DFT results

According to r2SCAN, orthorhombic Sr₂ZnPBi [Cmc2₁] has a cell length a of 4.439 angstrom, a unit-cell edge length b of 16.46 angstrom, a cell length c of 7.997 angstrom, a ρ_calc of 5.462 g/cm³, an avg. NN distance r_NN of 2.806 angstrom and a min. Bi–1NN distance of 2.970 angstrom. According to r2SCAN+D3(BJ), monoclinic C₇H₁₀O₅ [P2₁] (under 0.5 GPa pressure) has a cell length a of 5.092 angstrom, a cell length c of 9.511 angstrom, a ρ_calc of 1.573 g/cm³, an avg. NN distance r_NN of 1.143 angstrom, a min. O–1NN distance of 0.989 angstrom and a distance from O to its farthest first-shell neighbor of 1.474 angstrom. According to r2SCAN+D3(BJ), monoclinic In₄PbGe₃Te₄ [Pm] (biaxial ε_∥ = +2.25%, (001) plane) has a cell length a of 7.609 angstrom, a unit-cell edge length b of 4.387 angstrom, a cell length c of 12.42 angstrom, a ρ_calc of 5.706 g/cm³, an avg. NN distance r_NN of 2.708 angstrom and a min. Ge–1NN distance of 2.505 angstrom. According to r2SCAN+D3(BJ), triclinic C₂₈H₂₄N₂O₄S₄ [P-1] (under 0.5 GPa pressure) has a cell length a of 4.656 angstrom, a unit-cell edge length b of 10.87 angstrom, a cell length c of 12.51 angstrom, a ρ_calc of 1.602 g/cm³, an avg. NN distance r_NN of 1.202 angstrom and a min. C–1NN distance of 1.079 angstrom. At the PBEsol level, hexagonal ScSH [P-6m2] shows a cell length a of 3.466 angstrom, a cell length c of 3.463 angstrom, a ρ_calc of 3.596 g/cm³ and an avg. NN distance r_NN of 2.216 angstrom. According to HSE06, orthorhombic SrTaNO₂ [Pmc2₁] (under uniaxial strain of +1% in the [010] direction) has a cell length a of 3.958 angstrom, a unit-cell edge length b of 5.825 angstrom, a cell length c of 5.760 angstrom, a ρ_calc of 7.867 g/cm³, an avg. NN distance r_NN of 2.087 angstrom and a min. Ta–1NN distance of 1.887 angstrom. At the HSE06 level, MnZnF4 [Pnc2] (remark: not the ground state) shows a cell length a of 5.283 angstrom, a unit-cell edge length b of 4.845 angstrom, a cell length c of 5.777 angstrom, a ρ_calc of 4.409 g/cm³ and an avg. NN distance r_NN of 2.031 angstrom. At the r2SCAN level, triclinic ordered RbKAgAs₀.₅P₀.₅ [P1] shows a cell length a of 6.050 angstrom, a unit-cell edge length b of 6.306 angstrom, a cell length c of 6.613 angstrom, a ρ_calc of 3.879 g/cm³ and an avg. NN distance r_NN of 2.947 angstrom. Measurements on CH3SiNO (Pnma) find a = 7.96, b = 6.52, c = 7.1 Å (single crystal, 138 K, single-crystal X-ray diffraction, on the paper's own axes). At the r2SCAN+D3(BJ) level, orthorhombic CH₃SiNO [Pnma] shows a cell length a of 7.825 angstrom, a ρ_calc of 1.428 g/cm³, an avg. NN distance r_NN of 1.348 angstrom, a min. N–1NN distance of 1.194 angstrom and a distance from N to its farthest first-shell neighbor of 1.194 angstrom. According to r2SCAN, hexagonal NbAg₂ [P6/mmm] has a cell length a of 4.690 angstrom, a cell length c of 2.699 angstrom, a ρ_calc of 9.969 g/cm³, an avg. NN distance r_NN of 2.699 angstrom, a min. Ag–1NN distance of 2.699 angstrom and a distance from Ag to its farthest first-shell neighbor of 3.025 angstrom. At the r2SCAN level, Pd2NiSn4 [R-3m] (+4.5% uniaxial strain along [1-100]) shows a cell length a of 4.328 angstrom, a ρ_calc of 8.666 g/cm³, an avg. NN distance r_NN of 2.640 angstrom and an average Poisson strain of -1.674 %. According to PBEsol, Cd3AsCl2Br [Pm] has a cell length a of 7.011 angstrom, a unit-cell edge length b of 4.453 angstrom, a cell length c of 7.399 angstrom, a ρ_calc of 4.070 g/cm³, an avg. NN distance r_NN of 2.562 angstrom and a β (conventional cell) of 96.13 degrees. At the r2SCAN level, Cu2GeP2 [I-42d] shows a cell length a of 6.435 angstrom, a cell length c of 7.894 angstrom, a ρ_calc of 5.316 g/cm³ and an avg. NN distance r_NN of 2.289 angstrom. When MgTi2O5 (Cmcm) is measured, a = 3.745, b = 9.728, c = 9.99 Å (diffraction, on the paper's own axes). When unstrained MgTi2O5 (Cmcm) is measured, the density is 3.58 g/cm³. At the r2SCAN level, karrooite (magnesium dititanate) [Cmcm] (biaxial ε_∥ = +1.6%, (010) plane) shows a cell length a of 3.798 angstrom, a unit-cell edge length b of 9.599 angstrom, a cell length c of 10.16 angstrom, a ρ_calc of 3.586 g/cm³, an avg. NN distance r_NN of 1.896 angstrom and a min. O–1NN distance of 1.806 angstrom. At the r2SCAN level, TaNbCo2Si4 [P-4m2] shows a cell length a of 3.585 angstrom, a cell length c of 8.213 angstrom, a ρ_calc of 7.931 g/cm³ and an avg. NN distance r_NN of 2.537 angstrom. According to r2SCAN, rhombohedral ordered Sn₀.₅Si₀.₁₂₅Ge₀.₃₇₅ [R3m] (under uniaxial strain of +0.75% in the [0001] direction) has a cell length a of 4.299 angstrom, a cell length c of 42.87 angstrom, a ρ_calc of 5.233 g/cm³, an avg. NN distance r_NN of 2.596 angstrom, a min. Si–1NN distance of 2.578 angstrom and a distance from Si to its farthest first-shell neighbor of 2.620 angstrom. According to r2SCAN, hexagonal Hf₃Zr₃CoBi₂ [P-62m] (biaxial ε_∥ = -1%, (0001) plane) has a cell length a of 7.765 angstrom, a cell length c of 3.683 angstrom, a ρ_calc of 11.11 g/cm³, an avg. NN distance r_NN of 2.819 angstrom, a min. Bi–1NN distance of 3.017 angstrom and a distance from Bi to its farthest first-shell neighbor of 3.063 angstrom. According to HSE06, monoclinic PbGe₃SSe₃ [Cm] (under uniaxial strain of -0.75% in the [010] direction) has a cell length a of 14.49 angstrom, a unit-cell edge length b of 3.948 angstrom, a cell length c of 6.944 angstrom, a ρ_calc of 5.884 g/cm³, an avg. NN distance r_NN of 2.631 angstrom and a min. Se–1NN distance of 2.563 angstrom. According to PBEsol, tetragonal FeTi₂Si₂ [P4/mbm] has a cell length a of 5.984 angstrom, a cell length c of 3.781 angstrom, a ρ_calc of 5.095 g/cm³ and an avg. NN distance r_NN of 2.384 angstrom. According to r2SCAN, orthorhombic Mo₃PtB₄ [Pmmm] (under uniaxial strain of +1% in the [100] direction) has a cell length a of 3.099 angstrom, a unit-cell edge length b of 3.187 angstrom, a cell length c of 8.463 angstrom, a ρ_calc of 10.45 g/cm³, an avg. NN distance r_NN of 2.070 angstrom and a min. Pt–1NN distance of 2.354 angstrom. According to r2SCAN, orthorhombic FeB₂ (iron diboride) [Pmmn] has a cell length a of 2.769 angstrom, a unit-cell edge length b of 4.389 angstrom, a cell length c of 3.742 angstrom, a ρ_calc of 5.657 g/cm³ and an avg. NN distance r_NN of 1.876 angstrom. At the PBEsol level, trigonal Fe₂Ni [P-3m1] shows a cell length a of 3.968 angstrom, a cell length c of 4.867 angstrom, a ρ_calc of 8.528 g/cm³ and an avg. NN distance r_NN of 2.419 angstrom. According to r2SCAN, trigonal CaMg₂Hf₉N₃ [P-3m1] has a cell length a of 6.349 angstrom, a cell length c of 7.794 angstrom, a ρ_calc of 10.60 g/cm³ and an avg. NN distance r_NN of 2.426 angstrom. At the r2SCAN level, monoclinic Co₂Cu₅Ni₅ [C2/m] (biaxial ε_∥ = +0.75%, (001) plane) shows a cell length a of 10.69 angstrom, a unit-cell edge length b of 3.476 angstrom, a cell length c of 7.966 angstrom, a ρ_calc of 9.162 g/cm³, an avg. NN distance r_NN of 2.467 angstrom and a min. Cu–1NN distance of 2.470 angstrom. At the r2SCAN+rVV10 level, hexagonal MoReTe₄ [P-6m2] shows a cell length a of 3.619 angstrom, a cell length c of 13.82 angstrom, a ρ_calc of 8.399 g/cm³, an avg. NN distance r_NN of 2.708 angstrom, a min. Re–1NN distance of 2.679 angstrom and a distance from Re to its farthest first-shell neighbor of 2.679 angstrom. According to r2SCAN, rhombohedral Hf₆NO [R-3] (under 1.5 GPa pressure) has a cell length a of 5.543 angstrom, a cell length c of 15.41 angstrom, a ρ_calc of 13.38 g/cm³, an avg. NN distance r_NN of 2.220 angstrom, a min. O–1NN distance of 2.249 angstrom and a distance from O to its farthest first-shell neighbor of 2.249 angstrom. At the PBEsol level, FrCrS2 [R-3m] (spins parallel) shows a cell length a of 3.708 angstrom, a cell length c of 22.87 angstrom, a ρ_calc of 6.202 g/cm³ and an avg. NN distance r_NN of 2.682 angstrom. At the PBEsol level, orthorhombic CsCuSe [Cmcm] shows a cell length a of 5.440 angstrom, a unit-cell edge length b of 15.29 angstrom, a cell length c of 5.109 angstrom, a ρ_calc of 4.303 g/cm³ and an avg. NN distance r_NN of 2.709 angstrom. At the r2SCAN level, Hf5C4N [Immm] shows a cell length a of 3.270 angstrom, a unit-cell edge length b of 4.612 angstrom, a cell length c of 16.35 angstrom, a ρ_calc of 12.86 g/cm³ and an avg. NN distance r_NN of 2.289 angstrom. According to r2SCAN, rhombohedral IrNiSi₄ [R-3m] (under uniaxial strain of +0.8% in the [0001] direction) has a cell length a of 3.906 angstrom, a cell length c of 19.38 angstrom, a ρ_calc of 7.068 g/cm³, an avg. NN distance r_NN of 2.366 angstrom, a min. Si–1NN distance of 2.337 angstrom and a distance from Si to its farthest first-shell neighbor of 2.749 angstrom. According to r2SCAN+rVV10, HfSSe [P63mc] has a cell length a of 3.687 angstrom, a cell length c of 12.22 angstrom, a ρ_calc of 6.683 g/cm³, an avg. NN distance r_NN of 2.580 angstrom, a min. Se–1NN distance of 2.666 angstrom and a distance from Se to its farthest first-shell neighbor of 2.666 angstrom. At the r2SCAN level, Y2FeO4 [I4/mmm] (at 6 GPa) shows a cell length a of 3.664 angstrom, a cell length c of 12.07 angstrom, a ρ_calc of 6.097 g/cm³, an avg. NN distance r_NN of 2.010 angstrom, a min. O–1NN distance of 1.832 angstrom and a distance from O to its farthest first-shell neighbor of 2.215 angstrom.